1. CsKCl2 (space group C2/m): PET-OMat-S+D3(BJ) (machine-learned potential) V/N 31.6 Å^3/atom
2. TiHfSe4 (space group C2/m, no. 12), nanosheet, 2L: rVV10 work function 5.46 eV
3. ferroelectric LiTaO3 (space group R3c): MACE-MPA-0 (machine-learned potential) V/N 10.9 Å^3/atom; vs lab value: volume 10.57 Å³/atom (293 K, diffraction)
4. 1T-platinum(IV) selenide: PBE+D3(BJ) unit cell dimension a 3.772 angstrom, c lattice constant 4.806 angstrom, mass per unit volume 9.902 g/cm³, mean nearest-neighbour distance 2.527 angstrom, average layer-to-layer distance 4.806 angstrom; vs lab value: a = 3.724, c = 5.062 Å (trigonal, C6), density 9.53 g/cm³
5. CuAgBr2 (space group P3m1, no. 156): PET-OMat-S (machine-learned potential) formation enthalpy -0.39 eV/atom
6. ilmenite-type magnesium metagermanate (space group R-3, no. 148): DFT-r2SCAN computed band gap 4.68 eV; vs lab value: MgGeO3 (Pbca): optical gap 5.68 eV (polycrystal, 295 K, diffuse reflectance)
7. quartz (silicon dioxide) (space group P3121, no. 152), (0001) surface plane, slab thickness = 7.4 Å: PBE+D3 (remark: doubtful: it includes the strain energy of another functional's geometry) γ_surf 2.24 J/m^2; vs lab value: SiO2 (quartz, P3121): mean surface energy 0.78 J/m² (powder)
8. (11-20) ilmenite-type magnesium metastannate surface (space group R-3, no. 148), slab thickness = 10.6 Å: DFT (LDA) ionization energy 7.10 eV
9. (11-20) lanthanum yttriate surface (space group P3m1, no. 156), slab thickness = 7.6 Å: rev-vdW-DF2 ionization energy 4.29 eV
10. Zn2SSe (space group R3m, no. 160): DFT-r2SCAN unit cell dimension a 3.906 angstrom, c lattice constant 19.16 angstrom
11. hafnium zirconate (space group P-4m2, no. 115): PBE0@PBE computed largest eigenvalue gap in the neighborhood of the Fermi level 6.989 eV, computed E_gap (HOMO-LUMO) 6.989 eV
12. (10-10) Ga3PAs2 surface (space group P63mc, no. 186), slab thickness = 10.2 Å: HSE06@PBE ionization energy 5.29 eV
13. TiCuAl3 (space group P3m1): PET-OMat-S (machine-learned potential) V/N 16.6 Å^3/atom
14. TiMn2Sn (space group Ama2), (100) surface, 6.6 Å film: DFT-PBEsol computed band gap 0.00 eV
15. (11-20) VAlC2 surface (space group R3m, no. 160), slab thickness = 8.1 Å: DFT-PBEsol γ_surf 2.18 J/m^2
16. CrSi2 (space group I4/mmm), (110) surface, 8.7 Å film: DFT-PBEsol (remark: doubtful) DOS near EF (about ±0.2 eV) 0.725 states/eV per atom
17. ZrTiN2 (space group P4/mmm), (110) surface, 4.4 Å film: DFT-PBEsol γ_surf 1.53 J/m^2
18. diberyllium boride, thin film exposing the (111) face, thickness of about 11 Å, with substitution of the outermost Be by Mn: DFT-PBEsol work function 3.89 eV
19. rocksalt sodium hydride: DFT-PBEsol V/N 13.7 Å^3/atom; vs lab value: volume 14.53 Å³/atom (diffraction)
20. NiFeBeSi, thin film exposing the (110) face, thickness of about 8 Å, with substitution of the outermost Be by Ga: DFT-PBEsol mean nearest-neighbour distance 2.300 angstrom, separation of the outermost nuclei along the surface normal 6.877 angstrom, distance from a substituted site to the nearest host atom in the film 2.407 angstrom
21. (0001) SrIn3 surface (space group P63/mmc, no. 194), slab thickness = 10.0 Å: DFT-PBEsol work function 3.19 eV
22. Al2GaInSbAs3 (space group Pm, no. 6): PET-OMat-S (machine-learned potential) formation enthalpy -0.27 eV/atom
23. NbTa3Ge2Se2 (space group C2, no. 5): DFT-PBE V/N 17.7 Å^3/atom
24. (11-20) zinc tin nitride surface (space group R3m, no. 160), slab thickness = 5.1 Å: DFT (LDA) γ_surf 1.71 J/m^2
25. Bi2BrI5 (space group Cm), sheet, 1 layer: HSEsol computed band gap 3.23 eV
26. (010) zirconium diarsenide surface (space group Pnma, no. 62), slab thickness = 7.3 Å: PET-MAD-S 1.6 (machine-learned potential) γ_surf 1.17 J/m^2
27. CuZrSiAs (space group P4/nmm, no. 129), substitutional Hf impurity at the Zr site, 12.5% Hf doping: DFT-PBEsol unit cell dimension a 3.636 angstrom, c lattice constant 9.510 angstrom, average distance from the dopant site to its 8 nearest neighbors 2.756 angstrom, relative change in volume per atom -0.210 %
28. SrSi2, (11-20) film, about 10 Å thick, with Ca for the outermost Sr: DFT-PBEsol mean nearest-neighbour distance 2.657 angstrom, separation of the outermost nuclei along the surface normal 8.258 angstrom, distance from a substituted site to the nearest host atom in the film 3.295 angstrom
29. Ag (space group Fm-3m): DFT-PBE DOS near EF (about ±0.4 eV) 0.290 states/eV per atom, direction-averaged ωp 8.977 eV, ⟨ρλ⟩ (orientational average) 8.674 10⁻¹⁶ Ω m²; vs lab value: plasma energy 9.01 eV (Drude fit by eye to infrared optical constants)
30. Mo2SSe3 (space group P-3m1, no. 164), neutral antisite S on the Mo sublattice (next to 3 S and 3 Se), 36-atom supercell, referenced to the pure elements: optB88-vdW (remark: doubtful: it includes the strain energy of another functional's geometry) formation enthalpy 5.63 eV
31. germanium(IV) nitride (space group P31c, no. 159), neutral Li interstitial defect, 28-atom supercell, Ge-rich conditions: DFT-PBE formation enthalpy 0.18 eV
32. Ga3AlN4 (space group P3m1), neutral N vacancy (site 2 of 4), under +3% of biaxial strain in the (0001) plane, 32-atom cell, from the pure elements: DFT-r2SCAN (remark: doubtful: it includes the strain energy of another functional's geometry) formation enthalpy 3.99 eV